Relaxed structures from a DFT study of Na on Ga's site in GaN (P63mc)

They can include metastable forms, forms that only their symmetry keeps from distorting, and reference structures, such as a clean host or a free molecule. Many lattices were held, and may come from another functional.

A supercell with the defect (35 Ga, 36 N and 1 Na atoms, charge +1, net moment 3 μB), relaxed in r2SCAN:
72
Lattice="9.567 0 0 4.7835 8.2853 0 0 0 10.3854" pbc="T T T"
Na 9.568 1.841 0.002
Ga 3.219 1.86 0.019
Ga 6.349 1.859 0.018
Ga 4.784 4.603 0.003
Ga 7.942 4.619 0.018
Ga 11.194 4.62 0.018
Ga 6.378 7.33 0.018
Ga 12.759 7.33 0.018
Ga 9.568 7.365 -0.001
N 3.192 1.845 1.964
N 6.376 1.845 1.964
N 4.784 4.603 1.954
N 7.969 4.604 1.964
N 11.167 4.604 1.964
N 6.377 7.361 1.964
N 9.568 7.365 1.952
N 12.759 7.361 1.964
N 9.568 1.842 2.254
Ga 1.645 0.892 2.636
Ga 4.784 0.915 2.602
Ga 7.924 0.892 2.636
Ga 3.196 3.686 2.608
Ga 6.373 3.686 2.608
Ga 9.568 3.74 2.636
Ga 4.785 6.437 2.608
Ga 7.978 6.447 2.602
Ga 11.158 6.447 2.602
N 4.784 0.918 4.55
N 7.976 6.446 4.55
N 11.16 6.446 4.55
N 1.603 0.916 4.585
N 7.965 0.916 4.585
N 3.194 3.685 4.553
N 6.375 3.684 4.553
N 9.568 3.692 4.585
N 4.785 6.44 4.553
Ga 3.204 1.85 5.193
Ga 6.364 1.85 5.193
Ga 9.568 1.841 5.201
Ga 4.785 4.603 5.2
Ga 7.959 4.611 5.193
Ga 11.177 4.611 5.193
Ga 6.379 7.348 5.193
Ga 12.757 7.348 5.193
Ga 9.568 7.365 5.196
N 3.2 1.85 7.138
N 6.368 1.85 7.138
N 7.961 4.607 7.138
N 11.175 4.608 7.139
N 6.377 7.351 7.139
N 12.759 7.352 7.138
N 9.568 1.841 7.183
N 4.784 4.603 7.154
N 9.568 7.365 7.152
Ga 1.618 0.907 7.749
Ga 7.951 0.908 7.749
Ga 9.568 3.709 7.749
Ga 4.784 0.921 7.782
Ga 3.192 3.683 7.786
Ga 6.377 3.683 7.786
Ga 4.785 6.442 7.786
Ga 7.974 6.444 7.782
Ga 11.163 6.445 7.782
N 1.812 0.795 9.665
N 7.757 0.796 9.665
N 4.783 0.916 9.741
N 3.192 3.684 9.748
N 6.377 3.683 9.748
N 9.568 3.933 9.665
N 4.785 6.442 9.747
N 7.978 6.446 9.741
N 11.159 6.447 9.741

A supercell with the defect (95 Ga, 96 N and 1 Na atoms, charge +1, net moment 3 μB), relaxed in r2SCAN:
192
Lattice="12.756 0 0 6.378 11.047 0 0 0 15.5782" pbc="T T T"
Ga 3.24 1.862 0.02
Ga 6.38 1.853 0.009
Ga 9.53 1.851 0.013
Ga 4.794 4.609 0.004
Ga 7.966 4.607 0.003
Ga 11.12 4.64 0.015
Ga 14.395 4.639 0.019
Ga 6.378 7.358 0.004
Ga 9.559 7.36 0.007
Ga 12.755 7.37 0.001
Ga 15.955 7.361 0.009
Ga 7.984 10.074 0.015
Ga 11.165 10.123 0.002
Ga 14.347 10.125 0.001
Ga 17.528 10.09 0.012
N 3.195 1.844 1.965
N 6.376 1.843 1.96
N 9.559 1.843 1.963
N 4.783 4.602 1.959
N 7.972 4.602 1.959
N 11.155 4.606 1.963
N 14.356 4.606 1.964
N 6.377 7.364 1.959
N 9.564 7.362 1.96
N 12.755 7.363 1.957
N 15.947 7.361 1.96
N 7.973 10.118 1.963
N 11.16 10.126 1.957
N 14.35 10.126 1.957
N 17.537 10.117 1.963
N 12.756 1.839 2.229
Ga 1.638 0.893 2.628
Ga 4.792 0.916 2.607
Ga 7.963 0.917 2.605
Ga 11.117 0.894 2.628
Ga 3.194 3.685 2.614
Ga 6.378 3.684 2.604
Ga 9.561 3.683 2.611
Ga 12.755 3.732 2.63
Ga 4.785 6.442 2.604
Ga 7.97 6.442 2.603
Ga 11.159 6.452 2.606
Ga 14.352 6.453 2.607
Ga 6.376 9.199 2.611
Ga 9.574 9.198 2.606
Ga 12.756 9.205 2.599
Ga 15.938 9.199 2.606
N 1.605 0.914 4.579
N 4.786 0.92 4.558
N 7.971 0.92 4.557
N 11.151 0.914 4.579
N 3.19 3.683 4.563
N 6.379 3.682 4.556
N 9.567 3.682 4.562
N 12.756 3.694 4.579
N 4.784 6.444 4.556
N 7.973 6.444 4.556
N 11.162 6.446 4.557
N 14.352 6.445 4.558
N 6.379 9.206 4.561
N 9.569 9.205 4.557
N 12.757 9.206 4.553
N 15.944 9.204 4.557
Ga 3.2 1.844 5.209
Ga 6.379 1.843 5.199
Ga 9.557 1.844 5.208
Ga 12.756 1.841 5.198
Ga 4.788 4.605 5.199
Ga 7.97 4.605 5.199
Ga 11.154 4.61 5.209
Ga 14.359 4.61 5.209
Ga 6.379 7.361 5.199
Ga 9.566 7.364 5.199
Ga 12.757 7.367 5.198
Ga 15.947 7.364 5.199
Ga 7.975 10.115 5.208
Ga 11.164 10.125 5.198
Ga 14.349 10.125 5.198
Ga 17.538 10.116 5.208
N 3.189 1.84 7.159
N 6.377 1.841 7.152
N 9.565 1.84 7.159
N 12.755 1.84 7.153
N 4.784 4.603 7.151
N 7.97 4.603 7.151
N 11.16 4.603 7.159
N 14.35 4.603 7.159
N 6.377 7.362 7.151
N 9.565 7.364 7.151
N 12.755 7.365 7.151
N 15.945 7.364 7.152
N 7.972 10.125 7.158
N 11.162 10.125 7.151
N 14.349 10.125 7.151
N 17.538 10.125 7.158
Ga 1.593 0.92 7.794
Ga 4.786 0.918 7.791
Ga 7.969 0.918 7.791
Ga 11.161 0.92 7.794
Ga 3.192 3.684 7.79
Ga 6.377 3.682 7.792
Ga 9.562 3.684 7.79
Ga 12.755 3.681 7.794
Ga 4.783 6.443 7.792
Ga 7.971 6.443 7.792
Ga 11.161 6.447 7.791
Ga 14.35 6.448 7.791
Ga 6.377 9.201 7.79
Ga 9.57 9.203 7.791
Ga 12.756 9.205 7.792
Ga 15.941 9.204 7.791
N 4.787 0.919 9.745
N 7.971 0.92 9.745
N 3.194 3.685 9.742
N 6.378 3.684 9.747
N 9.563 3.685 9.742
N 4.784 6.445 9.747
N 7.973 6.445 9.747
N 11.162 6.449 9.745
N 14.351 6.449 9.745
N 6.378 9.202 9.742
N 9.571 9.205 9.745
N 12.757 9.207 9.748
N 15.943 9.206 9.745
N 1.594 0.922 9.754
N 11.163 0.922 9.753
N 12.756 3.682 9.754
Ga 3.196 1.846 10.371
Ga 6.379 1.843 10.383
Ga 9.561 1.845 10.374
Ga 12.756 1.842 10.388
Ga 4.786 4.605 10.385
Ga 7.971 4.605 10.385
Ga 11.154 4.608 10.371
Ga 14.358 4.608 10.371
Ga 6.378 7.363 10.385
Ga 9.566 7.365 10.383
Ga 12.756 7.367 10.384
Ga 15.947 7.365 10.383
Ga 7.973 10.119 10.372
Ga 11.163 10.127 10.384
Ga 14.35 10.127 10.385
Ga 17.54 10.12 10.374
N 3.199 1.848 12.326
N 6.377 1.843 12.34
N 9.555 1.848 12.327
N 4.784 4.603 12.343
N 7.97 4.603 12.343
N 11.148 4.609 12.326
N 14.362 4.609 12.326
N 6.377 7.362 12.343
N 9.564 7.363 12.339
N 12.754 7.364 12.343
N 15.946 7.363 12.34
N 7.97 10.112 12.326
N 11.16 10.126 12.343
N 14.35 10.126 12.343
N 17.539 10.113 12.327
N 12.754 1.84 12.375
Ga 1.617 0.906 12.934
Ga 12.754 3.709 12.932
Ga 4.787 0.92 12.973
Ga 7.968 0.92 12.975
Ga 11.135 0.905 12.953
Ga 3.192 3.684 12.974
Ga 6.377 3.683 12.979
Ga 9.562 3.683 12.975
Ga 4.783 6.444 12.979
Ga 7.971 6.443 12.979
Ga 11.157 6.448 12.974
Ga 14.352 6.448 12.973
Ga 6.376 9.202 12.975
Ga 9.568 9.201 12.975
Ga 12.755 9.206 12.979
Ga 15.942 9.202 12.975
N 1.829 0.789 14.854
N 10.954 0.802 14.866
N 4.804 0.916 14.933
N 7.949 0.917 14.934
N 3.195 3.687 14.939
N 6.378 3.684 14.938
N 9.563 3.684 14.939
N 12.759 3.955 14.852
N 4.785 6.444 14.938
N 7.971 6.443 14.939
N 11.154 6.466 14.934
N 14.357 6.465 14.933
N 6.377 9.202 14.939
N 9.582 9.187 14.934
N 12.756 9.206 14.937
N 15.93 9.187 14.935
Na 12.77 1.852 15.557

A supercell with the defect (35 Ga, 36 N and 1 Na atoms, charge +1, net moment 3 μB), relaxed in HSE06 with r2SCAN's correction to the forces for the k-mesh:
72
Lattice="9.5511 0 0 4.7755 8.2715 0 0 0 10.3603" pbc="T T T"
Na 9.558 1.843 0.006
Ga 3.223 1.862 0.021
Ga 6.339 1.857 0.017
Ga 4.778 4.598 0.004
Ga 7.924 4.617 0.02
Ga 11.183 4.618 0.021
Ga 6.368 7.312 0.02
Ga 12.737 7.32 0.017
Ga 9.552 7.354 0.001
N 3.183 1.839 1.962
N 6.362 1.839 1.96
N 4.773 4.593 1.952
N 7.952 4.592 1.961
N 11.144 4.592 1.962
N 6.362 7.346 1.961
N 9.548 7.349 1.95
N 12.733 7.346 1.96
N 9.548 1.836 2.266
Ga 1.648 0.882 2.638
Ga 4.773 0.911 2.597
Ga 7.897 0.882 2.636
Ga 3.188 3.678 2.605
Ga 6.358 3.677 2.604
Ga 9.548 3.743 2.638
Ga 4.772 6.424 2.604
Ga 7.961 6.434 2.598
Ga 11.136 6.434 2.597
N 4.779 0.918 4.541
N 3.19 3.681 4.545
N 6.366 3.68 4.544
N 4.778 6.432 4.544
N 7.964 6.437 4.541
N 11.143 6.437 4.541
N 1.603 0.917 4.578
N 7.954 0.917 4.576
N 9.554 3.688 4.578
Ga 3.202 1.849 5.184
Ga 6.356 1.849 5.184
Ga 9.553 1.84 5.191
Ga 4.778 4.598 5.189
Ga 7.946 4.606 5.184
Ga 11.161 4.607 5.184
Ga 6.369 7.337 5.184
Ga 12.737 7.338 5.184
Ga 9.553 7.355 5.185
N 3.193 1.845 7.124
N 6.355 1.844 7.124
N 4.774 4.593 7.14
N 7.944 4.598 7.124
N 11.154 4.599 7.124
N 6.363 7.336 7.124
N 9.548 7.35 7.137
N 12.735 7.337 7.124
N 9.549 1.836 7.169
Ga 1.613 0.904 7.72
Ga 7.934 0.904 7.73
Ga 9.549 3.701 7.72
Ga 4.774 0.917 7.764
Ga 3.184 3.676 7.767
Ga 6.363 3.675 7.768
Ga 4.773 6.429 7.768
Ga 7.957 6.431 7.765
Ga 11.141 6.432 7.764
N 1.818 0.793 9.641
N 7.749 0.799 9.646
N 9.554 3.936 9.641
N 4.776 0.915 9.72
N 3.188 3.68 9.727
N 6.367 3.679 9.728
N 4.777 6.433 9.728
N 7.965 6.437 9.721
N 11.139 6.437 9.72

A supercell with the defect (35 Ga, 36 N and 1 Na atoms, charge +1, net moment 3 μB), relaxed in PBEsol with r2SCAN's correction to the forces for the k-mesh:
72
Lattice="9.5416 0 0 4.7708 8.2633 0 0 0 10.3637" pbc="T T T"
Ga 3.201 1.853 0.02
Ga 6.337 1.857 0.024
Ga 4.775 4.594 0.007
Ga 7.937 4.606 0.022
Ga 11.155 4.602 0.02
Ga 6.366 7.327 0.022
Ga 9.545 7.348 0.002
Ga 12.727 7.315 0.024
N 3.182 1.837 1.964
N 6.358 1.837 1.964
N 4.77 4.589 1.954
N 7.948 4.59 1.965
N 11.134 4.59 1.964
N 6.36 7.341 1.965
N 9.541 7.344 1.951
N 12.722 7.341 1.964
N 9.541 1.835 2.235
Ga 1.617 0.902 2.626
Ga 4.77 0.913 2.598
Ga 7.924 0.901 2.624
Ga 3.184 3.674 2.602
Ga 6.357 3.675 2.602
Ga 9.542 3.703 2.626
Ga 4.772 6.421 2.602
Ga 7.955 6.428 2.598
Ga 11.127 6.428 2.598
N 4.775 0.918 4.544
N 3.188 3.678 4.546
N 6.361 3.679 4.545
N 4.776 6.425 4.545
N 7.959 6.432 4.543
N 11.133 6.432 4.544
N 1.606 0.914 4.582
N 7.944 0.915 4.58
N 9.546 3.689 4.582
Ga 3.197 1.846 5.185
Ga 6.351 1.848 5.182
Ga 9.547 1.84 5.185
Ga 4.774 4.594 5.192
Ga 7.943 4.603 5.185
Ga 11.148 4.602 5.185
Ga 6.366 7.333 5.185
Ga 9.546 7.349 5.188
Ga 12.726 7.332 5.182
N 3.186 1.843 7.127
N 6.344 1.843 7.124
N 4.767 4.587 7.141
N 7.934 4.592 7.126
N 11.141 4.591 7.127
N 6.354 7.328 7.126
N 9.537 7.342 7.14
N 12.72 7.325 7.124
N 9.536 1.832 7.165
Ga 1.608 0.903 7.748
Ga 7.923 0.901 7.735
Ga 9.538 3.694 7.748
Ga 4.766 0.916 7.772
Ga 3.179 3.671 7.777
Ga 6.356 3.671 7.775
Ga 4.768 6.423 7.775
Ga 7.947 6.424 7.773
Ga 11.128 6.423 7.772
N 1.811 0.797 9.645
N 7.717 0.783 9.635
N 9.546 3.925 9.645
N 4.775 0.917 9.723
N 3.187 3.677 9.732
N 6.365 3.677 9.73
N 4.776 6.429 9.73
N 7.958 6.432 9.724
N 11.132 6.432 9.723
Na 9.53 1.831 10.357
